* monoclinic germanium phosphide: r2SCAN+rVV10 E_form -0.02 eV/atom; vs measured: formation enthalpy -21 kJ/mol (298.15 K)
* Ca2N2I [C2/c]: DFT (r2SCAN) E_form -1.10 eV/atom
* ScHfZn4 [F-43m]: DFT (r2SCAN) E_form -0.31 eV/atom
* BaYTe2 [R3m]: r2SCAN+rVV10 E_form -1.77 eV/atom
* LiMnIn4Se8 [R3m]: r2SCAN+rVV10 E_form -0.77 eV/atom
* BaSrAg [Pbca]: DFT (r2SCAN) E_form -0.17 eV/atom
* C6H5NO2S3 [P21/c]: r2SCAN+rVV10 E_form -0.20 eV/atom
* Hg3Tl6Se2S [C2/m]: r2SCAN+rVV10 E_form -0.27 eV/atom
* RbNiRuCl6 [P312]: r2SCAN+U+rVV10 E_form -1.16 eV/atom
* C16 Zr2Ni [I4/mcm]: DFT (r2SCAN) E_form -0.30 eV/atom; vs measured: formation enthalpy -112 kJ/mol (powder, calorimetry)
* Ag6Au5Sn [Immm]: DFT (r2SCAN) E_form -0.06 eV/atom
* Rb2AuBr5 [I4mm]: r2SCAN+rVV10 E_form -1.11 eV/atom
* Au2Sb3 [R-3m]: r2SCAN+rVV10 E_form -0.01 eV/atom
* Sr2MgZrS5 [Cmc21]: DFT (r2SCAN) E_form -2.05 eV/atom
* KInCl2F2 [P4/mmm]: DFT (r2SCAN) E_form -2.33 eV/atom
* Cs3TlNp2O9 [P-3m1]: DFT (r2SCAN) E_form -2.32 eV/atom
* RbAgCdBr4 [P21/m]: r2SCAN+rVV10 E_form -1.10 eV/atom
* lead pyrophosphate [P-1]: DFT (r2SCAN) E_form -2.14 eV/atom
* Cs2KReO4 [I-4]: DFT (r2SCAN) E_form -1.82 eV/atom
* La6Ir2AuTe3 [C2/m]: r2SCAN+rVV10 E_form -1.31 eV/atom
* DyRhGe [Pnma]: DFT (r2SCAN) E_form -1.07 eV/atom
* Dy2RuB6 [Pbam]: DFT (r2SCAN) E_form -0.76 eV/atom
* AgPdGaF6 [P42nm]: DFT (r2SCAN) E_form -1.98 eV/atom
* MgRhPt3 [Cmcm]: DFT (r2SCAN) E_form -0.41 eV/atom